When unstrained ZnWO4 (P2/c) is measured, the volume is 11.03 Å³/atom (diffraction). PBEsol predicts that monoclinic ZnWO$_4$ (P2/c) (uniaxially strained by -1.5% along [100]) has a volume per atom of 10.9 Å3/atom.

PET-MAD-S 1.6 (machine-learned potential) predicts that monoclinic Co$_3$NiSi$_8$ (C2/m) (uniaxially strained by -3.6% along [001]) has a volume per atom of 12.4 Å3/atom.

LDA predicts that trigonal GaAl$_2$N$_3$ (P3m1) (P3m1 ordered phase, 17% dissimilar pairs) has a volume per atom of 10.5 Å3/atom.

rigid-ion Morse (force field) predicts that MgZnO2 (P3m1) has a volume per atom of 11.8 Å3/atom.